- monoclinic Gd2O3 (C2/m), -2.4% biaxial strain parallel to (001): DFT (PBEsol) largest local magnetic moment (spin contribution) 6.780 Bohr magnetons, energy difference ΔE with respect to the unstrained lattice 15.31 meV atom⁻¹, ⟨σ∥⟩ (tension positive) -7.116 GPa
- Fe (Fm-3m), ferromagnetically ordered: r2SCAN+rVV10 (remark: doubtful) largest local magnetic moment (spin contribution) 2.846 Bohr magnetons; vs experiment: Fe (fcc, Fm-3m): ordered moment 0.7 μB (for Fe, metastable fcc phase)
- ZnMnCl4 (Cmmm): PBE+U largest local magnetic moment (spin contribution) 4.532 Bohr magnetons
- NiWO4 (P2/c), spins alternating (001) planes: BLYP largest local magnetic moment (spin contribution) 1.494 Bohr magnetons; vs experiment: NiWO4 (P2/c): ordered moment 2.25 μB (single crystal, for Ni, single-crystal neutron diffraction)
- CuCl2, sheet, uniaxially strained in-plane by -1.5%, normal to a shortest lattice vector: WC largest local magnetic moment (spin contribution) 0.057 Bohr magnetons
- AlFe2Mn (R-3m): DFT (LDA) largest local magnetic moment (spin contribution) 1.963 Bohr magnetons
- Sn6Cr6Gd (Cmmm): PBE+U largest local magnetic moment (spin contribution) 6.990 Bohr magnetons
- VHfCl8 (P2): DFT (LDA) largest local magnetic moment (spin contribution) 0.981 Bohr magnetons
- Ti7FeNa3O17 (Cm): DFT (r2SCAN) largest local magnetic moment (spin contribution) 4.120 Bohr magnetons
- SrBaRu2O6 (Fm-3m): AM05 (remark: doubtful) largest local magnetic moment (spin contribution) 0.649 Bohr magnetons
- Fe2KF6 (C2/c): PBE+U largest local magnetic moment (spin contribution) 4.410 Bohr magnetons
- NiLiNaF4 (P4122): PBE+U largest local magnetic moment (spin contribution) 1.840 Bohr magnetons